Benchmark for CsZn4P3 (P4/mmm)

Volume
- lab: 21.56 Å³/atom (200 K, diffraction)
- calculated, WC: 20.7 Å³/atom
- calculated, DFT (PBEsol): 20.69 Å³/atom
- calculated, PBEsol+D3(BJ): 19.52 Å³/atom
- calculated, r2SCAN meta-GGA: 21.44 Å³/atom
- calculated, DFT (PBE): 22.02 Å³/atom
- calculated, MACE-MPA-0 (machine-learned potential): 22.22 Å³/atom
- calculated, LAK: 22.28 Å³/atom
- calculated, HSEsol: 20.92 Å³/atom
- calculated, r2SCAN+rVV10: 20.98 Å³/atom

Lattice constant c
- lab: 10.333 Å (200 K, diffraction)
- calculated, r2SCAN meta-GGA: 10.41 Å

Lattice constant a
- lab: 4.085 Å (200 K, diffraction)
- calculated, r2SCAN meta-GGA: 4.059 Å